1. Au₃Ag₄ (Immm, orthorhombic): EAM (force field) incompressibility 129 GPa
2. CaInI₃ (R3m, rhombohedral): HSE06 incompressibility 13 GPa
3. AlAs (Pa-3): r2SCAN incompressibility 74 GPa [measured: AlAs (zincblende, F-43m): bulk modulus = 77 GPa]
4. Fe5Ni6Ga (C2/m): MACE-MPA-0 (machine-learned potential) incompressibility 176 GPa
5. Hf₆SnBi₂ (P6̄2m, hexagonal): PBEsol incompressibility 118 GPa
6. Ir: LDA incompressibility 413 GPa [measured: bulk modulus = 326 GPa (powder, synchrotron XRD in diamond anvil cell)]
7. LaIrH₆ (R3̄m, rhombohedral), on the lattice of LaCrH6: r2SCAN incompressibility 69 GPa
8. Zn₄S₂SeTe (Pm, monoclinic): PET-OMAD-S (machine-learned potential) incompressibility 63 GPa
9. PbAg₂SnS₄ (Imma, orthorhombic): PET-MAD-S 1.6 (machine-learned potential) incompressibility 49 GPa
10. NbCu2 (I4/mmm): MACE-MPA-0 (machine-learned potential) incompressibility 141 GPa
11. RbScTe2 (R-3m): PBEsol incompressibility 33 GPa
12. Rb₂Hg₃Ti₂S₈ (P1̄, triclinic): PET-MAD-S 1.6 (machine-learned potential) incompressibility 17 GPa
13. AlCoNi₂C (P4/mmm, tetragonal): PBEsol incompressibility 231 GPa
14. AuPb (P6₃/mmc, hexagonal): HISS+SOC incompressibility 71 GPa
15. GdScCu₄ (P2₁/m, monoclinic): SevenNet-l3i5 (machine-learned potential) incompressibility 89 GPa
16. MgAl₂SiO₆ (R3, rhombohedral): SevenNet-l3i5 (machine-learned potential) incompressibility 214 GPa
17. Mn₃Si (Pm3̄n, cubic): HISS (remark: doubtful) incompressibility 74 GPa
18. BaCaPt (P4/nmm, tetragonal): PET-MAD-S 1.6 (machine-learned potential) incompressibility 38 GPa
19. Sc2Ir3PdSi4 (P-4m2), on the lattice of La2Ir3PdSi4: PBEsol incompressibility 108 GPa
20. HgZn₃Se₃Te (P3m1, trigonal): PBEsol incompressibility 55 GPa
21. CuAlS2 (P42/m), on the lattice of CuAlSe2: r2SCAN incompressibility 7 GPa [measured: unstrained CuAlS2 (chalcopyrite, I-42d): bulk modulus = 94 GPa]
22. Ni2AgAl4 (R-3m): PBEsol incompressibility 102 GPa
23. Mg₂HgS₂Te (Cm, monoclinic): PET-MAD-S 1.6 (machine-learned potential) incompressibility 48 GPa
24. BaBi₂ (P2₁/m, monoclinic): PBEsol incompressibility 31 GPa
25. BaSc2Al2O7 (P63/m), at 4.5 GPa: PBEsol incompressibility 157 GPa
26. Ta₂CoMo₆ (C2/m, monoclinic): PET-OMat-S (machine-learned potential) incompressibility 219 GPa
27. Zr₂MoSiC₄ (P3m1, trigonal): MACE-MPA-0 (machine-learned potential) incompressibility 160 GPa
28. TiRuIr2 (P4/mmm): MACE-MPA-0 (machine-learned potential) incompressibility 285 GPa
29. SrMg₂Au₂Pb₂ (R3̄m, rhombohedral): PET-MAD-S 1.6 (machine-learned potential) incompressibility 42 GPa
30. Cu₄ZnPb (P1̄, triclinic): PET-OMat-S (machine-learned potential) incompressibility 73 GPa
31. CsRbH₂Cl₄ (I422, tetragonal): MACE-MPA-0 (machine-learned potential) incompressibility 14 GPa
32. SnBr2I2 (C2/c): PET-OMAD-S+D3(BJ) (machine-learned potential) incompressibility 11 GPa